formula, space group, case, lab value, functional, remark, result
Mg₃ZnO₄, "Pmmm, orthorhombic", under biaxial strain of -2.4% in the (001) plane, -, HSE06, -, theoretical band gap Eg 5.1 eV
lead dioxide, "P4₂/mnm, tetragonal", cell parameters taken from SnO₂, "unstrained PbO2 (β, P42/mnm): optical gap 1.7 eV", WC, doubtful: the gap is so narrow that the bands may be crossed or inverted, theoretical band gap Eg 0.1 eV
MgLiAgTiSe₄, "I4̄, tetragonal", -, -, LDA, -, formation energy per atom -0.9 eV atom⁻¹
magnesium fluoride, "Fd3̄m, cubic", -, MgF2 (P42/mnm): band gap 12.4 eV (reflectance), HISS, -, theoretical band gap Eg 9.6 eV